First-principles data

Re$_3$V$_3$Pt$_2$ (space group P$\bar{6}$m2) by PET-OMat-S (machine-learned potential) → minimum optical phonon frequency ω$_{min}$ at the Γ point (imaginary modes negative) 77.32 cm⁻¹
Pb$_3$CdTe$_4$ (space group I4/mmm) by DFT (PBEsol) → volume 31.9 Å³ per atom
Zr$_3$Ti$_4$N$_7$ (space group R3m) by DFT (PBE) → enthalpy of formation -1.70 eV per atom
AlB$_3$N$_4$ (space group Pm) by DFT (PBEsol) → volume 7.5 Å³ per atom
α2-Ti$_3$Ga by DFT (PBEsol) → volume 15.8 Å³ per atom; vs measured: volume 16.54 Å³/atom (diffraction)
Hf5Al2C3 (space group R-3m) by PET-OMAD-S (machine-learned potential) → enthalpy of formation -0.80 eV per atom
HgIn (space group R$\bar{3}$m) by DFT (PBE) → a-axis lattice constant 3.683 Å, lattice constant c 13.96 Å, D$_{calc}$ 9.579 g/cc, nearest-neighbor distance averaged over all atoms 3.153 Å, shortest bond length from In to its first coordination sphere 3.153 Å, first-shell In bond distance (max.) 3.153 Å; vs measured: a = 3.576, c = 13.068 Å (diffraction)
Pd$_2$GeSi (space group Pmc2$_1$) by DFT (PBEsol) → enthalpy of formation -0.55 eV per atom
MgV$_2$O$_4$ (space group I4$_1$/amd), +1% biaxial strain in the (001) plane by DFT (PBEsol) → magnetic moment 0.00 μB per atom
cotunnite-type PbF$_2$ by rev-vdW-DF2 → D$_{calc}$ 8.441 g/cc, nearest-neighbor distance averaged over all atoms 2.455 Å, a-axis lattice constant 6.454 Å, unit cell dimension b 3.893 Å, lattice constant c 7.680 Å, avg. NN distance at the Pb site (2 neighbors) 2.458 Å; vs measured: density 8.37 g/cm³ (α, PbCl2 type, X-ray), a = 6.447, b = 3.902, c = 7.651 Å (cotunnite (alpha), powder, 300 K, Pnma setting, x-ray diffraction, on the paper's own axes)
Ta4Se5S3 (space group Cm) by rev-vdW-DF2 → density of states within about 0.4 eV of the Fermi energy 0.623 states/eV per atom
Cd$_3$ZnS$_2$Se$_2$ (space group Pm), +1.2% biaxial strain in the (001) plane by SevenNet-0 (machine-learned potential) → strain energy 1.878 meV/atom, mean biaxial stress (tension positive) 0.948 GPa
NbVN$_2$ (space group P3m1) by PET-OMat-S (machine-learned potential) → minimum optical phonon frequency ω$_{min}$ at the Γ point (imaginary modes negative) 124.8 cm⁻¹
CdCuSSe (space group Pmm2) by DFT (PBE) → S-wave velocity of the polycrystalline material 1.459 km/s, Debye temperature from elastic wave velocities 171.4 K
MoReSe$_3$Te (space group P3m1), at 6 GPa by rev-vdW-DF2 → ΔV/V$_0$ -10.14 %
Ga$_2$NP (space group P$\bar{6}$m2) by rev-vdW-DF2 (remark: doubtful) → density of states within about 0.2 eV of the Fermi energy 0.088 states/eV per atom
CdZnTe$_2$ (space group P3m1), at 1.5 GPa by DFT (PBEsol) → electron effective mass 0.08 m0
CaPb$_2$Zr$_3$O$_9$ (space group Amm2), +2% uniaxial strain along [010] by MACE-MPA-0 (machine-learned potential) → volume 15.2 Å³ per atom
zinc-blende ZnSe (space group F-43m) by DFT-LDA → volume 21.8 Å³ per atom; vs measured: volume 22.55 Å³/atom (diffraction)
NaGa$_3$Al (space group P6/mmm) by PET-MAD-S 1.6 (machine-learned potential) → elastic constant C$_{44}$ 7.63 GPa, polycrystalline Poisson's ratio ν (Hill average) 0.385, polycrystalline longitudinal sound velocity 3.711 km/s, S-wave velocity of the polycrystalline material 1.604 km/s, Debye temperature from elastic wave velocities 200.6 K
simple cubic Sb by r2SCAN meta-GGA → density of states within about 0.4 eV of the Fermi energy 0.495 states/eV per atom
3R-MoSSe (space group R3m), -1% uniaxial strain along [11-20] by PBE+D3(BJ) (remark: without LO-TO splitting) → highest Γ-point phonon frequency 439 cm⁻¹; vs measured: MoSSe (Janus 2H-type monolayer, P3m1): highest zone-centre phonon 441 cm⁻¹ (monolayer, 298 K, Raman)
KFe$_2$Hg$_9$ (space group P6/mmm) by r2SCAN+rVV10 → magnetic moment 0.50 μB per atom
LuTaO4 (space group P2/c), +1.5% biaxial strain in the (001) plane by DFT (PBE) (remark: doubtful) → strain energy 4.118 meV/atom